| formula | symmetry | system | theory | result | measured |
|---|---|---|---|---|---|
| TiPdS$_{2}$ | R$\bar{3}$m | - | PET-OMat-S (machine-learned potential) | minimum optical phonon frequency ω$_{min}$ at the Γ point (imaginary modes negative) 72.64 1/cm | - |
| Hg2Zn3S2Te3 | Imm2 | - | PET-MAD-S 1.6 (machine-learned potential) | mean atomic volume 27.3 Å3/atom | - |
| zinc-blende InP | F-43m | -2.25% biaxial strain in the (110) plane | r2SCAN meta-GGA | mean atomic volume 25.0 Å3/atom | unstrained InP (F-43m): volume = 25.41 Å³/atom (diffraction) |
| MgSe$_{2}$ | R$\bar{3}$m | +2.4% biaxial strain in the (0001) plane | DFT-LDA | DOS within ~0.2 eV of E$_{F}$ 0.129 states/eV per atom; E$_{strain}$ 7.651 meV/atom; average in-plane stress (σ$_{xx}$ + σ$_{yy}$)/2 (tensile > 0) 2.005 GPa | - |
| NiCuIn | Imma | - | r²SCAN+rVV10 | E$_{f}$ 0.03 eV/atom | - |
| ScBiO$_{3}$ | R$\bar{3}$ | at 2 GPa | r2SCAN meta-GGA | mean atomic volume 13.5 Å3/atom | ScBiO3 (C2) at ambient pressure: volume = 13.73 Å³/atom (diffraction) |
| TaNbNi$_{6}$ | Cmmm | - | r2SCAN meta-GGA | mean atomic volume 12.0 Å3/atom | - |
| CaZr$_{2}$Ir$_{2}$ | I4/mmm | -1.5% biaxial strain in the (001) plane | PET-OMAD-S (machine-learned potential) | E$_{strain}$ 5.860 meV/atom; average in-plane stress (σ$_{xx}$ + σ$_{yy}$)/2 (tensile > 0) -2.485 GPa | - |
| RbCd5 | P6/mmm | - | PET-MAD-S 1.6 (machine-learned potential) | isotropic shear modulus μ (Hill approximation) 14.06 GPa; modulus of elasticity (Hill average) 36.66 GPa; C$_{11}$ 41.16 GPa; C$_{12}$ 18.54 GPa; C$_{13}$ 25.99 GPa; C$_{33}$ 71.68 GPa | - |
| AgRu$_{7}$ | P4/mmm | - | HSE06 hybrid DFT | calculated band gap 0.00 eV | - |
| YB | Cmcm | - | MACE-MPA-0 (machine-learned potential) | minimum optical phonon frequency ω$_{min}$ at the Γ point (imaginary modes negative) 101.7 1/cm | - |
| Ti$_{2}$NbV$_{3}$N$_{6}$ | R3 | - | r2SCAN meta-GGA | ρ$_{calc}$ 6.258 g/cc; average distance from each atom to its closest neighbor 2.083 angstrom; a-axis lattice constant 4.940 angstrom; unit cell dimension c 16.03 angstrom; average nearest-neighbor distance at the 6-coordinate V site 2.108 angstrom | - |
| Sc2HgSe2Te2 | C2, No. 5 | (001)-plane biaxial strain: +3% | DFT-LDA | E$_{strain}$ 7.588 meV/atom; average in-plane stress (σ$_{xx}$ + σ$_{yy}$)/2 (tensile > 0) 1.353 GPa | - |
| zirconium disulphide | R$\bar{3}$m | - | vdW-DF-cx | calculated lowest direct band-gap energy E$_{dir}$ 1.501 eV | - |
| InAl$_{3}$As$_{2}$Sb$_{2}$ | R3m | - | revTPSS | mean atomic volume 27.6 Å3/atom | - |
| KCdCl$_{2}$Br | P4/mmm | - | DFT-LDA | mean atomic volume 28.1 Å3/atom | - |